DFT results

When MnCo3 intermetallic (space group Pm-3m) is calculated with PBEsol, the bulk modulus is 188 GPa. We ran PBEsol on NaLaTa2O7 (sodium lanthanum tantalum oxide) (space group P4/mmm) and found that its effective mass of electrons is 0.50 mₑ. When Al2Ga2GeO8 (space group C2/m) is calculated with MACE-MPA-0+D3(BJ) (machine-learned potential), the wavenumber of the lowest-lying optical phonon at the Brillouin zone centre (negative if imaginary) is 111.4 cm-1. When LiAsF6 (space group R-3) is calculated with PBEsol (remark: doubtful), the V/N is 12 Å^3/atom. When Al2Ga2PSb3 (space group Pm) ((001)-plane biaxial strain: +2.25%) is calculated with r²SCAN, the wavenumber of the lowest-lying optical phonon at the Brillouin zone centre (negative if imaginary) is 53.16 cm-1. When Zn2Al3 intermetallic (space group C2/m) ((100)-plane biaxial strain: +1%) is calculated with MACE-MPA-0 (machine-learned potential), the V/N is 16 Å^3/atom. We ran PBE on Zr3NbC4 (zirconium niobium carbide) (space group R-3m) (+2.4% uniaxial strain parallel to [1-100]) and found that its cell length c is 32.07 angstrom, its D_calc is 6.755 g/cm³, its ⟨dNN⟩ is 2.312 angstrom, its shortest bond length from C to its first coordination sphere is 2.274 angstrom, its longest C–X distance (X = first-shell neighbor) is 2.379 angstrom and its average lateral strain is -0.492 %. We ran PBE on KYS2 (potassium yttrium sulfide) (space group R-3m) and found that its formation energy per atom is -1.9 eV/atom. When AgNbP2 (space group R-3m) is calculated with TPSS, the mean density of states in a window of roughly ±0.2 eV centred on EF is 0.363 states/eV per atom and the Fermi velocity averaged over the Fermi surface is 3.571 10⁵ m/s. When BC8 Sn is calculated with LDA (VWN), the mean density of states in a window of roughly ±0.2 eV centred on EF is 0.310 states/eV per atom. When Na5LiS6 (space group Amm2) (at 2 GPa) is calculated with PET-OMat-S+D3(BJ) (machine-learned potential), the wavenumber of the lowest-lying optical phonon at the Brillouin zone centre (negative if imaginary) is 20.22 cm-1. When a two-dimensional (2D) nanosheet of InS (indium sulfide) (biaxially strained in plane by +1%) is calculated with PBE, the EA is 3.8 eV. When Si8CGe7 (space group Amm2) (+1% uniaxial strain parallel to [100]) is calculated with PBEsol, the calculated Eg is 0.0 eV. When Bi4KO6I (space group P6/mmm) is calculated with PBEsol, the D_calc is 5.993 g/cm³, the ⟨dNN⟩ is 2.352 angstrom, the unit cell dimension a is 6.023 angstrom, the cell length c is 9.682 angstrom and the Bi-site bond length averaged over the 3 nearest neighbours is 2.075 angstrom. We ran PBEsol on CaBaOS (space group Cmcm) (remark: doubtful) and found that its reciprocal of the direction-averaged inverse hole effective mass is 0.825 mₑ. We ran PBE+D3(BJ) on BiSbSTe2 (space group R3m) (-2.4% biaxial strain in the (0001) plane) and found that its unit cell dimension a is 4.096 angstrom, its cell length c is 29.68 angstrom, its D_calc is 7.138 g/cm³, its ⟨dNN⟩ is 2.905 angstrom, its shortest bond length from Bi to its first coordination sphere is 3.008 angstrom and its longest Bi–X distance (X = first-shell neighbor) is 3.264 angstrom. When Zr4HfC2N3 (space group I4/mmm) is calculated with PBEsol, the V/N is 12 Å^3/atom. When rhombohedral TiBaO3 is calculated with MACE-MPA-0 (machine-learned potential), the V/N is 13 Å^3/atom. Experiment gives TiBaO3 (R3m) a volume of 12.84 Å³/atom (diffraction). We ran PBE on GaAl6P7 (gallium aluminum phosphide) (space group R3m) and found that its effective mass of electrons is 0.33 mₑ. When AuTlAsCl (space group P3m1) (at 3 GPa) is calculated with LDA (remark: doubtful), the Fermi velocity averaged over the Fermi surface is 3.034 10⁵ m/s. When chalcopyrite BeSiN2 (space group I-42d) (-1.6% uniaxial strain parallel to [001]) is calculated with PBEsol, the effective mass of electrons is 0.35 mₑ. We ran SCAN on rock-salt ZnS (space group Fm-3m) (remark: doubtful: the gap is so narrow that the bands may be crossed or inverted) and found that its calculated minimum direct band gap is 2.728 eV. When ZnS (cubic, F-43m) is measured, the band gap is 3.68 eV (298 K). We ran r²SCAN on MoZr2HfC2N2 (space group Cm) ((001)-plane biaxial strain: +0.75%) and found that its mean density of states in a window of roughly ±0.2 eV centred on EF is 0.455 states/eV per atom, its E_strain is 1.719 meV atom⁻¹ and its mean biaxial stress (tension positive) is 3.041 GPa. We ran LDA on CuPt-ordered In2PAs (space group R3m) and found that its V/N is 26 Å^3/atom.